Simulation summary

## rock-salt silver chloride
DFT-HSE06 results
HSE06-calculated position of the strongest infrared absorption line: 94 1/cm
HSE06 integrated intensity of the strongest infrared band: 229 km/mol per formula unit
volume-normalized sum of all IR mode intensities calculated with HSE06: 5.22 km/mol per Å³
HSE06 IR intensity ratio I_max/ΣI: 100 %
frequency of the highest optical mode at Γ calculated with the HSE06 hybrid functional, neglecting LO–TO splitting: 94 1/cm
measured: highest zone-centre phonon 119 cm⁻¹ (25 K, far-infrared reflection)

## alpha-tin monosulfide (Pnma, orthorhombic)
HSE06+D3 results
remark: relaxed again to a c axis 6% shorter than its try's, with a line 90% as strong at 188 cm⁻¹
HSE06-calculated position of the strongest infrared absorption line: 158 1/cm

## Au1 Na2 P1 (Cmcm, orthorhombic)
DFT-HSE06 results
remark: with a line 88% as strong at 317 cm⁻¹
HSE06-calculated position of the strongest infrared absorption line: 250 1/cm

## Ni2SiO4 (Fd-3m)
DFT-HSE06 results
HSE06-calculated position of the strongest infrared absorption line: 806 1/cm
HSE06 integrated intensity of the strongest infrared band: 3152 km/mol per formula unit
volume-normalized sum of all IR mode intensities calculated with HSE06: 75.70 km/mol per Å³
HSE06 IR intensity ratio I_max/ΣI: 64 %
frequency of the highest optical mode at Γ calculated with the HSE06 hybrid functional, neglecting LO–TO splitting: 845 1/cm
measured: highest zone-centre phonon 849 cm⁻¹ (spinel, Raman)

## scandium aluminate (ScAlO3) (R3m, rhombohedral)
DFT-HSE06 results
HSE06-calculated position of the strongest infrared absorption line: 378 1/cm
HSE06 integrated intensity of the strongest infrared band: 1530 km/mol per formula unit
volume-normalized sum of all IR mode intensities calculated with HSE06: 88.24 km/mol per Å³
HSE06 IR intensity ratio I_max/ΣI: 34 %
frequency of the highest optical mode at Γ calculated with the HSE06 hybrid functional, neglecting LO–TO splitting: 689 1/cm

## Al1 Cu2 O4 Rh1 (P-3m1, trigonal)
DFT-HSE06 results
remark: with a line 91% as strong at 595 cm⁻¹
HSE06-calculated position of the strongest infrared absorption line: 426 1/cm